* orthorhombic Al2Ga2PAs3 in Pmm2, #25: PET-OMAD-S (machine-learned potential) mean atomic volume 22 Å^3/atom
* In6P3Sb2As in C2/m: DFT-PBEsol mean atomic volume 23 Å^3/atom
* Hf3N4 in C2/m, -2.25% biaxial strain in the (001) plane: PET-OMat-S (machine-learned potential) mean atomic volume 13 Å^3/atom [lab value: unstrained Hf3N4 (I-43d): volume 10.75 Å³/atom (diffraction)]
* tetragonal dimanganese arsenide (Mn2As) in P4/nmm, #129, +2% [100] uniaxial strain: PET-OMat-S (machine-learned potential) mean atomic volume 14 Å^3/atom [lab value: unstrained Mn2As (P4/nmm): volume 14.86 Å³/atom (diffraction)]
* tetragonal Cs2TeICl5 in I4mm, #107: DFT-PBEsol mean atomic volume 34 Å^3/atom
* hexagonal NaIrTe2 in P63/mmc, #194: PET-OMat-S (machine-learned potential) mean atomic volume 27 Å^3/atom
* triclinic KHTe in P1, #1: GAM (remark: doubtful) mean atomic volume 32 Å^3/atom
* hexagonal iron diboride (FeB2) in P6/mmm, #191: OFR2 mean atomic volume 7 Å^3/atom [lab value: volume 8.12 Å³/atom (diffraction)]
* monoclinic Li6YLuP4 in C2/m, #12: DFT-HSE06 mean atomic volume 16 Å^3/atom
* Ba6NaCd2In3 in Immm, +2% biaxial strain in the (010) plane: DFT-HSE06 mean atomic volume 41 Å^3/atom
* NbNi2Si2 in I4/mmm: DFT-HSE06 mean atomic volume 13 Å^3/atom
* cubic Na3LiH4 in Pm-3m, #221: DFT (LDA) mean atomic volume 12 Å^3/atom
* rhombohedral Pb4SnS4Se in R-3m, #166, (0001) biaxial strain, ε = -2%: HISS mean atomic volume 26 Å^3/atom
* Sn3SeS5 in R3, -2.25% uniaxial strain along [11-20]: HSE06+D3(BJ) mean atomic volume 22 Å^3/atom
* cubic magnesium orthogermanate (Mg2GeO4) in Fd-3m, #227, -1.5% [001] uniaxial strain: HISS mean atomic volume 10 Å^3/atom [lab value: unstrained Mg2GeO4 (Fd-3m): volume 10.01 Å³/atom (diffraction)]
* cubic LiScAuIn in F-43m, #216: DFT-PBEsol mean atomic volume 18 Å^3/atom